First-principles data

HSE06 predicts that WTaCr<sub>2</sub>O<sub>8</sub> in P2 has a calculated band gap of 0.15 eV.
r2SCAN gives AlYbLiF<sub>6</sub> in P-31c a mass per unit volume of 4.96 g/cm^3, an energy relative to the most stable decomposition products of -6 meV/atom and a cohesion energy of 5.17 eV per atom.
r2SCAN+U predicts that Ca2CrWO6 in P21/c has a net magnetic moment μ of 0.00 μ_B/atom.
HSE06 gives SnAlSrH in P4/nmm a calculated band gap of 0.00 eV.
r2SCAN gives Mn<sub>4</sub>Zr<sub>2</sub>P<sub>3</sub> in P-62m a max. atomic moment of 2.72 Bohr magnetons, a magnetisation μ<sub>0M</sub> of 0.00 T, a magnitude of the spin polarisation of the Fermi-level density of states of 0.0 % and an energetic preference for ferromagnetism over the lowest-lying alternative ordering of -41 meV per magnetic atom.
r2SCAN gives Au<sub>3</sub>Na<sub>2</sub>KAs<sub>2</sub> in R-3m a net magnetic moment μ of 0.00 μ_B/atom.
r2SCAN+U gives VKCsF<sub>7</sub> in P2<sub>1</sub>/m a net magnetic moment μ of 0.00 μ_B/atom.
PBE gives TmVO4 in I41/a a bulk modulus K of 149 GPa.
RPBE gives LaRuSi in P4/nmm (compare: unasked) a RPBE equilibrium volume of 22.22 A^3/atom and a RPBE formation energy of -0.776 eV per atom. Experiment gives LaRuSi (P4/nmm) a volume of 20.92 Å³/atom (diffraction).
a learned potential, on a structure that the potential relaxed and DFT didn't predicts that AgNaF<sub>4</sub> in P-1 has a volume after relaxation with a machine-learning interatomic potential instead of DFT of 14.29 A^3/atom, an E<sub>f</sub> (MLIP energy and geometry, not DFT-relaxed) of -1.702 eV per atom and a MLIP energy above competing phases (MLIP-relaxed structure, no DFT relaxation) of 23 meV/atom. Measurements on AgNaF4 (I4/mcm) find a volume of 13.50 Å³/atom (diffraction).
r2SCAN predicts that LiCo2BS4 in I-4 has a mean atomic volume of 20.6 A^3/atom.
r2SCAN+U predicts that CrHfB<sub>2</sub>O<sub>6</sub> in P-1 has a formation energy from the elements of -2.86 eV per atom.